DFT results

formula; symmetry; system; theory; computed electronic band gap [eV]; experimental value
LuSb2O4Cl; P4/mmm, No. 123; -; DFT-LDA; 0.74; -
Ga2AlLa3Ca3Si3; C2, No. 5; -; rVV10; 0.00; -
CuLi3; Pmm2, No. 25; -; HSE; 0.00; -
BP; P-6m2, No. 187; -3% [1-100] uniaxial strain; GW (G0W0@HSE06); 1.20; unstrained BP (F-43m): band gap = 2.2 eV (powder, optical spectroscopy)
MgZnSSe; R3m; +1.5% biaxial strain in the (10-10) plane; HSE; 2.58; -
MgCd2HgTe4; Amm2; -; HSE03; 1.03; -
Ga4Zn2YCa; Amm2, No. 38; with the lattice vectors of CaYAu2Ga4; HISS; 0.00; -
InAlSb2; R3m; +0.8% uniaxial strain along [11-20]; GGA-PBEsol; 0.29; -
W2Nb; Fd-3m, No. 227; -; HSE; 0.00; -
Ta2HfC2; Immm, No. 71; -; HSE; 0.00; -
MgSbSe2I; C2/m, No. 12; +1.6% [100] uniaxial strain; GGA-PBEsol; 1.42; -
TaAlO4; F-43m, No. 216; -; GGA-PBEsol; 5.05; -
In2S3; R-3c; -3% biaxial strain in the (11-20) plane, other dimensions held; r2SCANh; 2.11; unstrained In2S3 (β, I41/amd): band gap = 2.1 eV (indirect)
GaBNAs; P-6m2; -; PBE0; 1.04; -
NaC2S2; C2/m; -; GGA-PBEsol; 1.16; -
NaLiCdO2; C2/m; +2.25% biaxial strain in the (001) plane; r2SCAN+D3(BJ); 1.52; -
Al2CuAsS2; I-4m2, No. 119; with the lattice vectors of CuAl2AsSe2; evGW0@r2SCAN; 1.46; -
Sn2HfSe6; R-3, No. 148; P = 2 GPa; r2SCAN+D3(BJ)-ATM; 0.24; -
Ni4Mg2In5Sn; P-42m; -; HISS; 0.00; -
SnCa2P2; Cmc21, No. 36; -; HSE; 1.04; -
AlScSi; I41md, No. 109; -; DFT-LDA; 0.00; -
LuAg2; I4/mmm; -; optPBE-vdW; 0.00; -
Ca4TeSF4; C2/m, No. 12; with the lattice vectors of Ca4SeSF4; HISS; 3.52; -
MgIrNi2C; P4/mmm; -; HSE; 0.00; -